| formula | space group | system | experiment | functional | remark | result |
|---|---|---|---|---|---|---|
| Ba2CoZnSe6 | Fm-3m | - | - | SOGGA11 | - | degree of spin polarisation around EF -33.47 %; largest atomic spin magnetic moment 0.808 μB |
| BaCaF2 | R-3m | - | - | PBEsol | - | formation energy from the elements -2.92 eV per atom |
| K2CaZrSe4 | P2/m | - | - | PET-MAD-S 1.6 (machine-learned potential) | - | G_VRH 26.24 GPa; E_Hill 64.25 GPa; VRH Poisson's ratio 0.224; isotropic aggregate VP 4.354 km/s; transverse acoustic velocity vT in polycrystalline form 2.595 km/s; Debye temperature from elastic constants 281.7 K |
| Ca2SnO4 | Pbam | - | volume 13.02 Å³/atom (diffraction) | LAK | - | average volume per atom 13.3 Å³ per atom |
| CaPb4S5 | I4/m | - | - | HSEsol | - | theoretical band gap 1.53 eV |
| K2Li2HfS4 | C2/m | +2.25% shear strain between [010] and [001] | - | GAM | doubtful | electron band mass 0.61 m_0 |
| NbW7 | P4/mmm | - | - | PBEsol+DMFT | - | largest paramagnetic-state d-shell local moment at long times 0.041 μB; instantaneous d-shell moment (maximum over sites) 1.692 μB; quasiparticle mass renormalisation 1.009 |
| ZnIn2GeO6 | R3 | -2.4% uniaxial deformation along [0001], cell otherwise fixed | - | HSE06 | - | average nearest-neighbor distance 1.954 Å; smallest first-neighbour distance of indium 2.098 Å; d_max from In to its first coordination shell 2.241 Å |
| Al2GeSe | I-42d | under 4 GPa | - | HSE06 | - | average volume per atom 22.4 Å³ per atom |
| ScSeF | P6_3mc | - | - | HSE06 | - | theoretical band gap 2.86 eV |
| SrLiSeF | P4/nmm | - | - | r2SCAN | - | formation energy from the elements -2.75 eV per atom |
| wurtzite-derived Mg2PN3 | - | uniaxial [001] strain of +1.5% | unstrained Mg2PN3 (Cmc21): volume 10.87 Å³/atom (diffraction) | LAK | - | average volume per atom 10.9 Å³ per atom |
| SrCu2GeS4 | I-42m | lattice parameters set to CaCu2GeS4 values | - | AK13 | - | median energy of optical transitions 6.230 eV |
| Cr2FeN | P6_3/mmc | - | - | LDA | - | formation energy from the elements -0.35 eV per atom |
| CoPdPt6Ge4 | Pm | - | - | optPBE-vdW | - | near-Fermi-level density of states (DOS, window half-width ≈ 0.4 eV) 0.403 states/eV per atom |
| C23H25NO4 | P-1 | - | volume 9.66 Å³/atom (173 K, diffraction) | HSE06+D3(BJ) | doubtful: the cell isn't fully relaxed | average volume per atom 9.4 Å³ per atom |
| C4H6Cl10Ge4 | P-1 | lattice parameters set to C4H6Cl10Si4 values | - | DD-RSH-CAM | - | theoretical min. direct gap 7.256 eV |
| Hg2Mg5S4Se3 | R3m | +1.5% equibiaxial strain in (11-20) | - | PET-MAD-S 1.6+D3(BJ) (machine-learned potential) | - | average volume per atom 25.1 Å³ per atom |
| SrMgCu2As2 | P-3m1 | - | - | PBEsol | - | average volume per atom 18.6 Å³ per atom |
| Y2CoPt3Si4 | P-4m2 | - | - | r2SCAN | - | formation energy from the elements -1.08 eV per atom |
| CsBaBi | P4/nmm | at 3 GPa | - | SevenNet-l3i5 (machine-learned potential) | - | elastic constant C11 18.54 GPa; elastic constant C12 8.00 GPa; elastic constant C13 14.25 GPa; elastic constant C33 41.25 GPa; elastic constant C44 -2.90 GPa |
| NaUSe4 | R-3m | - | - | PBEsol | - | frequency of the lowest Γ-point optical mode (negative values denote imaginary frequencies) 46.64 1/cm |
| Fe3Pt | P2/m | - | - | EAM (force field) | - | frequency of the lowest Γ-point optical mode (negative values denote imaginary frequencies) 104.8 1/cm |
| Sr2NiTaO6 | Fm-3m | ferromagnetic | - | HSE06 | - | theoretical band gap 0.00 eV |
| SrCu2S4 | I4_1/a | - | - | PBEsol+DMFT | - | largest paramagnetic-state d-shell local moment at long times 0.006 μB; instantaneous d-shell moment (maximum over sites) 0.421 μB; quasiparticle mass renormalisation 1.002 |
| KGaBr6 | P1 | - | - | SCAN | doubtful | direction-averaged hole mass mh (harmonic mean) 3.654 m_0 |
| Sc3SnO | Pm-3m | - | - | PBEsol | - | formation energy from the elements -1.63 eV per atom |
| rock-salt SrO | - | - | electron mass 0.77 m_e (polaron, Hall mobility) | rev-vdW-DF2 | - | electron band mass 0.51 m_0 |
| BaMgSbH | P4/nmm | - | - | SCAN+rVV10 | - | average volume per atom 25.3 Å³ per atom |
| LiTiIrSn | F-43m | - | - | r2SCAN | - | formation energy from the elements -0.75 eV per atom |
| TaNbVN3 | P3m1 | +1.5% equibiaxial strain in (0001) | - | WC | - | average volume per atom 10.2 Å³ per atom |
| B4P2BiSb | P3m1 | - | - | PET-OMAD-S (machine-learned potential) | - | bulk modulus B0 121 GPa |